Computed values

trigonal Mo4S5Se3 in P3m1 by PBE+D3(BJ) => volume 18 Å³ per atom
MgSnO2 in P4mm by GLLB-SC => theoretical band gap 3.5 eV
monoclinic Zr4Mn2In5 in P2/m by DFT (PBE) => formation energy -0.2 eV per atom
monoclinic CdMnTe2 in Cm, +0.75% strain applied along the [010] axis by DFT (PBEsol) => lattice constant a 7.647 Å, lattice constant b 4.534 Å, lattice constant c 7.688 Å, density 5.570 g/cm³, mean distance to the nearest neighbour 2.698 Å, shortest distance from Cd to its first shell of neighbours 2.781 Å
trigonal CdHgZnS3 in P3m1 by Stillinger-Weber (force field) => volume 23 Å³ per atom
tetragonal InAlSb2 in I-42d, ε_biax = +1% in the (001) plane by DFT (PBEsol) => strain normal to the (001) plane -1.056 %
hexagonal lanthanum scandate (LaScO3) in P6_3/mmc by GW (G₀W₀@PBE) => theoretical band gap 5.1 eV [lab value: LaScO3 (Pnma): band gap = 6.0 eV (onset of optical conductivity)]
Y6PbSn in P4/mmm by SevenNet-l3i5 (machine-learned potential) => lowest optical phonon at the zone centre (negative if imaginary) 54.69 cm⁻¹
rhombohedral PbZnS2 in R-3m by DFT (PBEsol) => formation energy -0.5 eV per atom
La2PdCuSi4 in Amm2 by DFT (PBEsol) => density of states within about 0.2 eV of the Fermi level 0.445 states/eV per atom
orthorhombic Sc6InN7 in Immm by PET-MAD-S 1.6 (machine-learned potential) => shear modulus (Hill average) 150.8 GPa, Young's modulus (Hill average) 359.7 GPa
cubic LuCu5, ε_biax = -2% in the (001) plane by DFT (LDA) => density of states within about 0.2 eV of the Fermi level 0.514 states/eV per atom
tetragonal Sr2SnZrO6 in I4/m, lattice fixed to that of Sr2SnTiO6 by DFT (PBEsol) (remark: without LO-TO splitting) => highest zone-center phonon frequency 866 cm⁻¹
tetragonal LaOs2Si2 in I4/mmm by DFT (LDA) => density of states within about 0.2 eV of the Fermi level 0.508 states/eV per atom
Ta3NbC4 in Pmmm, +0.75% uniaxial strain along [001] by DFT (PBEsol) (remark: doubtful: the k-mesh, or the interpolation on it, may be too coarse) => density of states within about 0.2 eV of the Fermi level 0.316 states/eV per atom
Mg2H2O3, isolated sheet, +3% equibiaxial in-plane strain by DFT (LDA) => energy relative to the unstrained cell 11.88 meV/atom, mean in-plane stress, positive in tension 5.237 N/m
tetragonal TmZrSb in I4/mmm, +2.4% strain applied along the [110] axis by DFT (PBEsol) => mean transverse strain -0.347 %
Sr2RuTaO6 in P4/mmm, +1.6% biaxial strain in the (001) plane by DFT (r2SCAN) => strain normal to the (001) plane -0.656 %
tetragonal AgCuAl2 in P4mm, +3% strain applied along the [100] axis by DFT (PBEsol) (remark: doubtful) => energy relative to the unstrained cell 2.551 meV/atom
monoclinic W2Mo2Se7Te in Cm by r2SCAN+rVV10 => theoretical smallest direct gap 1.281 eV
rhombohedral CuAg3O2 in R-3m by DFT (PBEsol) (remark: doubtful: the gap is so narrow that the bands may be crossed or inverted) => theoretical smallest direct gap 0.083 eV
orthorhombic InGa2As2Sb in Imm2 by DFT (PBEsol) => formation energy -0.2 eV per atom
HfNbTa2Mo4 in P4/mmm by DFT (PBEsol) => density of states within about 0.2 eV of the Fermi level 0.904 states/eV per atom
Mo3VSe4Te4 in Cm by DFT (PBEsol) => density of states within about 0.4 eV of the Fermi level 0.473 states/eV per atom